First-principles data

At the r²SCAN level, ZrNiSi [P-62m] shows an incompressibility of 170 GPa. When TlInTe2 (I4/mcm) is measured, the volume is 32.28 Å³/atom (diffraction). At the r²SCAN+rVV10 level, TlInTe2 [I-4m2] shows a volume of 35 A^3/atom. At the r²SCAN level, Zr3Co4Sn [I4_1/amd] shows a ΔH_f of -0.3 eV per atom. According to PBEsol+U+V (U and V by linear response), LiCuFeF6 [P2] (element: Cu) has a largest atomic magnetic moment from PBEsol+U+V of 3.94 Bohr magnetons. According to r²SCAN, YMn2O4 [I4_1/a] has a net magnetization of 0.0 Bohr magnetons per atom. According to r²SCAN+D4, LiAsTeS [Pmc2_1] has a crystallographic density D_x of 4.20 g/cm³. At the PBE level, CoZnGa2 [P-42_1m] shows a volume of 16 A^3/atom. According to r²SCAN, Pd2CuZn [P4/mmm] (spin-paired calculation) has a modulus of rigidity of 60 GPa and a modulus of elasticity of 160 GPa.